{"formula": "(110)-oriented AuRuSc2 surface", "sg": "Fm-3m", "xc": "DFT (r2SCAN)", "surface energy [J/m2]": 1.44}
{"formula": "PdZnSeO6", "sg": "P-31c", "xc": "r2SCAN+rVV10", "calculated least direct gap [eV]": 1.95}
{"formula": "Mn11Cu7O24", "sg": "P1", "xc": "r2SCAN+U", "density [g/cm³]": 5.42, "energy above competing phases [meV/atom]": 24, "states at Fermi level [per eV per atom]": 0.06}
{"formula": "K3SbO4", "sg": "P2/c", "xc": "DFT (r2SCAN)", "energy of formation [eV/atom]": -1.70}
{"formula": "1T-HfS2", "xc": "hybrid DFT (HSE06)", "calculated band gap [eV]": 1.76, "lab value": "band gap 1.96 eV (indirect)"}
{"formula": "antifluorite Ag2Te", "sg": "Fm-3m", "xc": "hybrid DFT (HSE06)", "calculated least direct gap [eV]": 0.06}
{"formula": "(30-1)-oriented Zr6ZnN3 surface", "sg": "P2_1/m", "xc": "DFT (r2SCAN)", "work function [eV]": 3.87}
{"formula": "CoMn2Ge", "sg": "Imm2", "xc": "DFT (r2SCAN)", "shear modulus [GPa]": 43, "Young's modulus [GPa]": 115}
{"formula": "ZrNiZn4", "sg": "Pmma", "case": "(101) surface, no spin", "xc": "DFT (r2SCAN)", "work function [eV]": 3.77}
{"formula": "zinc blende MnS", "xc": "DFT (r2SCAN)", "density [g/cm³]": 3.40, "energy above competing phases [meV/atom]": -99, "cohesive energy [eV/atom]": 4.21, "lab value": "density 3.3 g/cm³ (β, cubic, 298 K); MnS (phase not stated): cohesive energy 185 kcal/mol, or 4.01 eV per atom (four-coordinate structure)"}
{"formula": "Ni2YSi2", "sg": "I4/mmm", "xc": "DFT (r2SCAN)", "bulk modulus [GPa]": 146}
{"formula": "K3TeCl", "sg": "P2_1/m", "xc": "r2SCAN+rVV10", "bulk modulus [GPa]": 14}
{"formula": "(210)-oriented B2 AlY surface", "xc": "DFT (r2SCAN)", "work function [eV]": 3.44}
{"formula": "(111)-oriented CdCo3N surface", "sg": "Pm-3m", "xc": "DFT (r2SCAN)", "work function [eV]": 4.90}
{"formula": "C2H6TeSBr4", "sg": "P-1", "xc": "r2SCAN+rVV10", "shear modulus [GPa]": 5, "Young's modulus [GPa]": 14}
{"formula": "half-Heusler CoZrSb", "xc": "DFT (r2SCAN)", "bulk modulus [GPa]": 146, "lab value": "bulk modulus 135 GPa"}